InY$_{2}$N$_{3}$ (space group P$\bar{3}$m1, no. 164) by PET-MAD-S 1.6 (machine-learned potential) -> elastic stiffness c44 94.73 GPa, VRH Poisson's ratio 0.226, polycrystalline longitudinal sound velocity 6.640 km s⁻¹, transverse wave speed c$_{T}$ in a polycrystalline solid 3.950 km s⁻¹, θ$_{D}$ from elastic constants 540.8 K
MoWS$_{3}$Se (space group P3m1, no. 156) by PBE+D3(BJ) -> volume per atom 18 A^3/atom
GaIn$_{4}$ScN$_{6}$ (space group P3m1, no. 156) by SevenNet-0 (machine-learned potential) -> bulk modulus B$_{0}$ 124 GPa
MoSe$_{2}$, nanosheet, +1% equibiaxial in-plane strain by revPBE -> ionization potential 5.3 eV
Nb$_{3}$TaAsP$_{3}$ (space group Pmm2, no. 25) by AM05 (remark: doubtful: it includes the strain energy of another functional's geometry) -> formation energy from the elements -1.0 eV atom⁻¹
CdI2-type FeBr$_{2}$ (space group P$\bar{3}$m1, no. 164), ε_[11$\bar{2}$0] = +1%, uniaxial by rev-vdW-DF2 -> strain averaged over the two transverse directions -0.253 %
Al$_{4}$P$_{2}$AsSb (space group Cm, no. 8) by DFT (PBEsol) -> volume per atom 23 A^3/atom
TiPbCa$_{2}$O$_{6}$ (space group I4/m, no. 87) by DFT (PBEsol) -> lattice parameter a 5.548 Å, unit-cell parameter c 8.098 Å, density 5.746 g/cm³, mean NN distance 2.061 Å
Ge$_{4}$S$_{2}$SeTe (space group Pm, no. 6), under biaxial strain of +2% in the (001) plane, other dimensions fixed by rev-vdW-DF2 -> computed bandgap energy 0.8 eV
CoPt3Si4 (space group I4mm) by MACE-MPA-0 (machine-learned potential) -> elastic stiffness c44 79.49 GPa, VRH Poisson's ratio 0.340, polycrystalline longitudinal sound velocity 5.131 km s⁻¹, transverse wave speed c$_{T}$ in a polycrystalline solid 2.529 km s⁻¹, θ$_{D}$ from elastic constants 352.9 K
nitratine (NaNO$_{3}$), under 2 GPa pressure by PET-OMat-S (machine-learned potential) (remark: without LO-TO splitting) -> top zone-centre optical mode 1389 cm-1 [experiment: NaNO3 (R-3c): highest zone-centre phonon = 1384 cm⁻¹ (powder, film, micro-Raman)]
GaLaSrO$_{4}$ (space group I4mm, no. 107), -0.75% (110) biaxial strain by DFT (PBEsol) (remark: doubtful) -> hole effective mass (harmonic mean over directions) 2.203 m₀
CuH$_{2}$AsO$_{4}$ (space group Pna2$_{1}$, no. 33), -1.5% [010] uniaxial strain, lateral dimensions fixed by DFT (PBE) -> computed E$_{g}$ (direct) 0.313 eV
rock-salt ZnO (space group Fm-3m), -0.5% biaxial strain in the (001) plane by rigid-ion Morse (force field) (remark: without LO-TO splitting) -> top zone-centre optical mode 351 cm-1 [experiment: ZnO (P63mc): highest zone-centre phonon = 552 cm⁻¹ (the silent B1 mode, at 10 K, by inelastic neutron scattering, on a single crystal)]
Bi$_{2}$Co$_{3}$S$_{2}$ (space group C2/m, no. 12) by DFT (PBE) -> magnetic moment 0.1 Bohr magnetons per atom
Sc3Al2N5 (space group R-3m) by DFT (PBE) -> electron effective mass 0.32 m₀
Hg$_{3}$K$_{2}$Si$_{2}$S$_{8}$ (space group C2, no. 5) by PET-OMat-S (machine-learned potential) -> G$_{H}$ 8.12 GPa, Hill-averaged Young's modulus 21.00 GPa, VRH Poisson's ratio 0.293, polycrystalline longitudinal sound velocity 2.617 km s⁻¹, transverse wave speed c$_{T}$ in a polycrystalline solid 1.415 km s⁻¹, θ$_{D}$ from elastic constants 156.5 K
ordered Si$_{0.5}$Ge$_{0.5}$ (space group Pmma, no. 51) by GFN1-xTB (tight binding) -> volume per atom 23 A^3/atom
AlTaO4 (space group Cmmm), at 9 GPa by PET-OMAD-S (machine-learned potential) -> softest optical mode frequency at q = 0 (negative if unstable) 92.55 cm-1
ZnSe (space group Fm-3m) by RPBE -> volume per atom 20 A^3/atom [experiment: ZnSe (F-43m): volume = 22.55 Å³/atom (diffraction)]
rutile-type ZrO2 (space group P42/mnm) by DFT (PBEsol) (remark: without LO-TO splitting) -> top zone-centre optical mode 769 cm-1 [experiment: ZrO2 (monoclinic, P21/c): highest zone-centre phonon = 757 cm⁻¹ (highest Raman-active mode, Raman spectroscopy)]
TiHfSr$_{2}$O$_{6}$ (space group P4mm, no. 99) by SevenNet-0 (machine-learned potential) -> softest optical mode frequency at q = 0 (negative if unstable) -199.8 cm-1
CrNaTeS$_{4}$ (space group P2/m, no. 10), ε_[010] = -3%, uniaxial by DFT (PBE) -> first-shell S bond distance (max.) 2.957 Å, strain averaged over the two transverse directions 0.690 %
CdPbRb$_{2}$F$_{6}$ (space group P4/mmm, no. 123) by PET-MAD-S 1.6 (machine-learned potential) -> elastic stiffness c44 8.59 GPa
WHfEuKO$_{6}$ (space group F$\bar{4}$3m, no. 216), under 1.5 GPa pressure by DFT (PBEsol) (remark: doubtful) -> electronic DOS in a window of about ±0.2 eV centered on the Fermi energy 0.301 states/eV per atom, spin polarization P close to the Fermi level 30.56 %
NaCrSe2 (space group C2/m), at 1 GPa by hybrid DFT (HSE06) (remark: not the ground state) -> largest local spin magnetic moment μ$_{spin}$ 3.163 Bohr magnetons [experiment: NaCrSe2 (R-3m) at ambient pressure: ordered moment = 2.36 μB (for Cr, powder neutron diffraction)]
CrMoSb$_{4}$ (space group P2, no. 3), -2% (010) biaxial strain by DFT (PBE) -> magnetic moment 0.0 Bohr magnetons per atom
Al$_{2}$FeLaO$_{6}$ (space group I$\bar{4}$2m, no. 121) by DFT (LDA) (remark: not the ground state) -> magnetic moment 0.5 Bohr magnetons per atom
ScLa$_{3}$O$_{6}$ (space group R3, no. 146) by DFT (PBEsol) -> electron effective mass 0.77 m₀
ordered Ta$_{0.5}$Nb$_{0.5}$N (space group Cm, no. 8), ε_[001] = +2.4%, uniaxial by PET-OMAD-S (machine-learned potential) -> volume per atom 11 A^3/atom
CrSBr, nanosheet, in-plane uniaxial ε = +1.2%, ⊥ shortest lattice translation by PBEsol+U -> ionization potential 6.5 eV
Sn$_{5}$C$_{3}$ (space group P$\bar{4}$3m, no. 215) by DFT (LDA) -> volume per atom 19 A^3/atom